Task: estimate the evGW0 result for monoclinic CaSO4·2H2O (space group C2/c).
Answer: calculated band gap Eg 10.07 eV

Task: estimate the r2SCAN+rVV10 result for wurtzite-derived MoZn3N4.
Answer: magnetization M 0.00 μB/atom

Task: estimate the r2SCAN+U+rVV10 result for tetragonal CoNiRb2Cl6 (space group P4/mmm).
Answer: magnetization M 0.00 μB/atom

Q: What does r²SCAN give for orthorhombic CoCs4O2I (space group Immm)?
A: The magnetization M is 0.00 μB/atom.

Q: What does r2SCAN+rVV10 give for tetragonal TaRbO2F2 (space group P4/mmm)?
A: The mass per unit volume is 5.75 g/cm³, the formation energy ΔEcp relative to the most competing phases is 21 meV/atom and the atomization energy per atom is 6.01 eV per atom.

Q: What does r²SCAN give for orthorhombic CdK2O2 (space group Ibam)?
A: The magnetization M is 0.00 μB/atom.

Task: estimate the r²SCAN result for tetragonal HgNb2TaTi4 (space group I4/mmm).
Answer: average volume per atom 17.4 Å³ per atom

Q: What does r²SCAN give for MgTa2O6 (space group P42/mnm)?
A: The mass per unit volume is 7.81 g/cm³ and the atomization energy per atom is 6.99 eV per atom.

Q: What does r2SCAN+U give for orthorhombic NiTeO3·H2O (space group Ama2)?
A: The ΔHf is -1.16 eV per atom.

Q: What does r²SCAN give for orthorhombic CsS (space group Immm)?
A: The ΔHf is -1.13 eV per atom.

Q: What does r2SCAN+rVV10 give for tetragonal GaMnGe (space group P4/nmm)?
A: The mass per unit volume is 6.98 g/cm³, the formation energy ΔEcp relative to the most competing phases is 33 meV/atom, the atomization energy per atom is 3.66 eV per atom and the electronic DOS g(EF) is 0.37 per eV per atom.

Q: What does HSEsol give for orthorhombic CdLi2SiS4 (space group Pna2_1)?
A: The calculated smallest direct band-gap energy Eg,dir is 3.96 eV and the mass per unit volume is 2.89 g/cm³.
In experiments on CdLi2SiS4 (Pmn21), the band gap is 3.76 eV. In experiments on CdLi2SiS4 (orthorhombic, Pmn21), the density is 2.88 g/cm³ (X-ray density).